Calculated properties

NbTiMoS6 [P3m1] was studied in DFT (LDA) (remark: doubtful: it includes the strain energy of another functional's geometry), where its E_form equals -1.31 eV per atom.
A sheet of VOCl (+1.2% biaxial strain in its plane) was studied in DFT-HSE06 (remark: doubtful: this k-mesh is coarse for a metal), where its ionisation energy equals 7.28 eV.
Within DFT-r2SCAN, CaPbTe₂ [P4/mmm, no. 123] (on the lattice of CaSnTe2) is found to have a mh* (harmonic average over directions) of 0.128 m_0, a Hill-averaged shear modulus GH of 26.56 GPa, a VRH Young's modulus of 67.28 GPa, an elastic constant C11 of 85.24 GPa, an elastic constant C12 of 49.84 GPa and an elastic constant C13 of 12.41 GPa.
TiMnV₄Mo₂ [Pmmn, no. 59] (-2.4% biaxial strain in the (001) plane, other dimensions held) was studied in SevenNet-l3i5 (machine-learned potential), where its total energy per atom referenced to zero strain equals 22.03 meV/atom and its average in-plane stress (tensile positive) equals -11.06 GPa.
BaLa₄Y₄ [I4/mmm, no. 139] was studied in DFT-PBEsol, where its D_calc equals 5.679 g/cm³, its mean nearest-neighbour distance equals 3.547 Å, its unit-cell parameter a equals 10.88 Å, its length of lattice vector c equals 5.176 Å and its ⟨d⟩ from the La site to its 12 NNs equals 3.618 Å.
Bi₂GeO₅ [Cmc2₁, no. 36] (+3% biaxial strain in the (001) plane) was studied in DFT-r2SCAN, where its volume equals 15.4 Å3/atom. In experiments on unstrained Bi2GeO5 (Cmc21), the volume is 14.46 Å³/atom (diffraction).
La2Ni3ZnSb4 [P-4m2] (+1% uniaxial strain along [110], other dimensions held) was studied in DFT-PBEsol (remark: doubtful: the average over energy may be far from the value at the Fermi level itself, and can even change the other way), where its D(E) averaged from about 0.2 eV below to about 0.2 eV above EF equals 0.402 states/eV per atom.
Within DFT-r2SCAN, NaGaAs [C2/m, no. 12] is found to have an E_form of -0.49 eV per atom.